Calculated properties

| Compound | Space group | Case | expt. | Functional | Remark | net spin moment [Bohr magnetons per atom] |
|---|---|---|---|---|---|---|
| SrFe2ZrO6 | P4/mmm | 16 GPa | - | DFT-PBEsol | - | 0.32 |
| ScBi2FeO6 | R3 | +2.4% uniaxial strain along [0001] | - | RPBE | - | 0.50 |
| Na4VNi3O8 | R-3m | - | - | DFT-r2SCAN | - | 0.31 |
| MnFe3B4 | Pm | (001) in-plane biaxial strain of -2% | - | DFT-r2SCAN | - | 0.92 |
| FeOCl | - | two-dimensional crystal | - | AM05 | not the ground state | 1.32 |
| Fe2PCl | P4mm | cell parameters taken from Mn2PCl | - | DFT-PBE | - | 0.00 |
| PdNi | P-6m2 | (10-10) in-plane biaxial strain of +1.5% | - | DFT-PBEsol | - | 0.57 |
| Fe2InO4 | R-3m | (0001) in-plane biaxial strain of +3% | - | DFT-PBEsol | - | 1.29 |
| VReTe4 | P-6m2 | 0.5 GPa | - | DFT-PBEsol | - | 0.16 |
| FeNi2 | Fmmm | - | FeNi2 (alloy, Fm-3m): saturation moment per atom 1.444 μB (2 K, SQUID) | DFT-PBE | - | 1.31 |
| MoVP2I2 | P-6m2 | - | - | DFT (LDA) | doubtful | 0.30 |
| FeNiBAs | Pm | 6 GPa | - | DFT-PBE | doubtful: the cell isn't fully relaxed | 0.25 |
| MnFeBr6 | R3 | (0001) in-plane biaxial strain of +1.2% | - | DFT (LDA) | - | 0.12 |
| L12 MnPt3 | Pm-3m | - | saturation moment per atom 1.01 μB (Cu3Au type, 0 K, ordered state) | DFT (LDA) | - | 1.04 |
| MnFe4Ni11 | Cm | - | - | AM05 | - | 1.31 |
| Fe6AlPN2 | I-42m | - | - | DFT-PBEsol | - | 0.43 |
| CoPdCuIn | F-43m | - | - | DFT (LDA) | doubtful | 0.16 |
| Mn3Ga | Pm | +1.5% (001) biaxial strain, out-of-plane dimension fixed | unstrained Mn3Ga (tetragonal D0_22, I4/mmm): saturation moment per atom 0.25 μB (approximate value) | DFT-PBEsol | - | 0.00 |
| VZrS2Se2 | P-3m1 | (0001) in-plane biaxial strain of +3% | - | DFT-PBE | - | 0.19 |
| Cu2Co2AsSb | P4mm | uniaxially strained by -0.75% along [110] | - | DFT-PBE | - | 0.07 |
| VSe | Fm-3m | relaxed from the rocksalt structure | - | PW91 | not the ground state | 1.34 |
| TiVO4 | Pmc21 | - | - | DFT-r2SCAN | - | 0.17 |
| Fe4Co3Ni | Cmmm | shear strain of +3% between the [100] and [010] directions | - | DFT-PBEsol | - | 2.09 |
| perovskite CaMnO3 | Pnma | AFM, alternating (110) planes | - | mBJ | - | 0.00 |
| CaFe2Ni3As3 | Cmcm | - | - | DFT-PBE | - | 0.00 |
| calcite-type FeCO3 | - | AFM, alternating (10-10) planes | - | DFT-PBEsol | - | 0.00 |
| CoAu2Cu | C2/m | +2% biaxial strain in the (100) plane, other dimensions held | - | DFT (LDA) | - | 0.41 |
| Mg4Rh6Co3Pd | P63/mmc | - | - | DFT-PBE | - | 0.66 |
| Sr2HfRuO6 | C2/m | +1% (100) biaxial strain, out-of-plane dimension fixed | - | DFT-PBEsol | - | 0.20 |
| TiPS4 | - | two-dimensional crystal | - | DFT-PBEsol | - | 0.07 |
| CrSBr | Pmmn | uniaxially strained by -0.8% along [001] | unstrained CrSBr (orthorhombic layered van der Waals, Pmmn): saturation moment per atom 0.9167 μB (single crystal, in a saturating field, magnetization) | rSCAN | - | 1.00 |
| Na4RuIrO6 | C2 | uniaxially strained by +1.5% along [100] | - | LAK | - | 0.25 |